1. AgAuCuSn [F4̄3m, no. 216]: PET-OMat-S (machine-learned potential) formation enthalpy 0.04 eV per atom
2. CSiTaTi [R3m, no. 160]: SCAN electronic DOS in a window of about ±0.2 eV centered on the Fermi energy 0.571 states/eV per atom, mean carrier speed at the Fermi energy 4.572 10⁵ m/s
3. CdHgS₄Zn₂ [P3m1, no. 156], -1% biaxial strain in the (10-10) plane: SevenNet-l3i5+D3(BJ) (machine-learned potential) energy relative to the unstrained structure 1.241 meV atom⁻¹, average in-plane normal stress (+ tensile, − compressive) -0.894 GPa
4. GeMoSi [I4mm, no. 107], +2% biaxial strain in the (001) plane: DFT (PBE) lattice strain perpendicular to the (001) planes -0.763 %
5. C₇GeSi₆ [I4̄m2, no. 119]: PET-OMat-S (machine-learned potential) compression modulus 202 GPa
6. CNNbZr [R3m, no. 160], on the lattice of HfZrCN: DFT (PBE) electronic DOS in a window of about ±0.2 eV centered on the Fermi energy 0.362 states/eV per atom, mean carrier speed at the Fermi energy 6.124 10⁵ m/s
7. yttrium [P6₃/mmc, no. 194], at 6 GPa: PET-MAD-S 1.6 (machine-learned potential) mean atomic volume 28.9 Å^3/atom
8. disilicon dinitride oxide [Cmc2₁, no. 36], +2.4% biaxial strain in the (001) plane, other dimensions held: DFT (r2SCAN) calculated direct band gap 5.029 eV
9. Tl2ClI [P4/mmm]: DFT (PBE) conduction-band effective mass 0.41 m_e
10. Al₂As₃Ga₃N₂ [R3m, no. 160], -0.75% uniaxial strain along [0001]: DFT (PBE) calculated bandgap 0.00 eV
11. Si₃Sn₂ [Cm, no. 8], +2% biaxial strain in the (001) plane: PET-OMat-S (machine-learned potential) mean atomic volume 26.6 Å^3/atom
12. cadmium oxide [F4̄3m, no. 216]: hybrid DFT (HSE06) calculated direct band gap 0.994 eV [measured: CdO (Fm-3m): smallest direct gap = 2.26 eV (polycrystal, optical, degenerate n-type, annealed at 900 C, Burstein-shifted, photocurrent spectroscopy)]
13. tin dioxide [P3₂21, no. 154]: DFT (PBE) compression modulus 16 GPa [measured: SnO2 (P42/mnm): bulk modulus = 205 GPa]
14. Ga₃In₃S₂Se₄ [Cm, no. 8], -3% uniaxial strain along [100]: DFT (LDA) calculated bandgap 0.34 eV
15. O₅SbTa [Cmmm, no. 65]: PET-OMAD-S (machine-learned potential) mean atomic volume 18.6 Å^3/atom
16. K2CdSe2O6 [R-3m]: HSE06@PBE calculated bandgap 5.06 eV [measured: band gap = 4.77 eV (powder, UV-vis diffuse reflectance)]
17. Cd₄SSeTe₂ [Pm, no. 6], at 1.5 GPa: Stillinger-Weber (force field) mean atomic volume 29.0 Å^3/atom
18. CoNiW₂ [Pmmm, no. 47]: SevenNet-0 (machine-learned potential) mean atomic volume 13.3 Å^3/atom
19. Mo4S3Se5 [Pm], -0.5% uniaxial strain along [100]: HSE06@PBE calculated bandgap 1.20 eV
20. B₄C₄CaTa [P4/m, no. 83]: MACE-MPA-0 (machine-learned potential) (remark: without LO-TO splitting) highest Γ-point phonon frequency 1325 1/cm
21. S₄SnZr [P2/m, no. 10], at 2 GPa: PBE+D3(BJ) lattice constant a 5.527 Å, cell parameter along the b axis 3.611 Å, c 6.341 Å, mass density 4.440 g/cm^3, mean nearest-neighbour distance 2.543 Å, shortest Zr–neighbor distance in the first coordination shell 2.541 Å
22. Ba₆CN₂Te [P6̄m2, no. 187]: DFT (PBEsol) calculated bandgap 0.00 eV
23. Cd₆SSe₂Te₃ [Cm, no. 8], -2.25% biaxial strain in the (001) plane: GLLB-SC calculated bandgap 0.82 eV
24. antimony trisulfide [R3̄m, no. 166]: PBE+D3(BJ) single-crystal elastic constant C33 40.77 GPa, single-crystal elastic constant C44 24.17 GPa